GGA-PBEsol gives ZnTe a theoretical smallest direct gap of 1.266 eV. Experimentally, ZnTe (F-43m) has a band gap of 2.26 eV (cubic, 300 K).
GGA-PBE predicts that W2MoO9 (Cmmm, #65) (-1.5% [001] uniaxial strain) has a longest distance from O to its first shell of neighbours of 1.920 Å and a mean transverse strain of 0.107 %.
PBE+D3(BJ) predicts that Bi2Sr2CaCu2O8 (I4/mmm, #139) (pressurized to 1.5 GPa) has a change in volume of -1.668 %.
GGA-PBE gives ordered In0.5Al0.5P0.5Sb0.5 (R3m, #160) (+1% [11-20] uniaxial strain) a volume of 28 Å³ per atom.
PBE+D3(BJ) gives LaVSe4 (P-6m2, #187) a net moment of 0.3 μB per atom.
r2SCAN meta-GGA gives Sr3Hg3As2P (P-6) (on the lattice of Ca3Hg3As2P) a density of states within about 0.2 eV of the Fermi level of 0.344 states/eV per atom.
GGA-PBE predicts that ordered PbHf0.5Ti0.5O3 (Fm-3m, #225) has a density of 9.104 g/cm³, a mean distance to the nearest neighbour of 2.168 Å and a lattice constant a of 8.131 Å.
AM05 predicts that HfZrCN (P-6m2, #187) ((0001)-plane biaxial strain: -1%) has a volume of 12 Å³ per atom.
GGA-PBE predicts that KLaZr2O6 (Pmma, #51) ((001)-plane biaxial strain: -0.75%) has an energy relative to the unstrained cell of 1.486 meV/atom and a mean in-plane stress, positive in tension of -2.103 GPa.
GGA-PBEsol gives Mg2TiGeO6 (R3, #146) (+3.6% biaxial (0001) strain at constant perpendicular cell length) a theoretical smallest direct gap of 2.986 eV.
WC predicts that antifluorite Li2Se has a volume of 18 Å³ per atom. In experiments on it, the volume is 18.05 Å³/atom (diffraction).
DFT-LDA predicts that WReS2Se2 (P-6m2, #187) has an energy of formation of -0.5 eV per atom.
GGA-PBE predicts that Mn3Pt2Si (I-42d) has a largest spin moment on one atom of 3.690 μB.
GGA-PBEsol gives NbSiBi (P4/nmm, #129) an energy of formation of -0.3 eV per atom.
PBE+D3 predicts that an atomically thin sheet of As2S3 (remark: doubtful: it includes the strain energy of another functional's geometry) has an energy of formation of -0.1 eV per atom.
GGA-PBEsol gives CdZnO2 (Cm) (+2% biaxial strain in the (001) plane) a lattice constant a of 17.91 Å, a lattice constant b of 3.428 Å, a lattice constant c of 5.849 Å, a density of 6.229 g/cm³, a mean distance to the nearest neighbour of 2.030 Å and a shortest distance from Zn to its first shell of neighbours of 1.956 Å.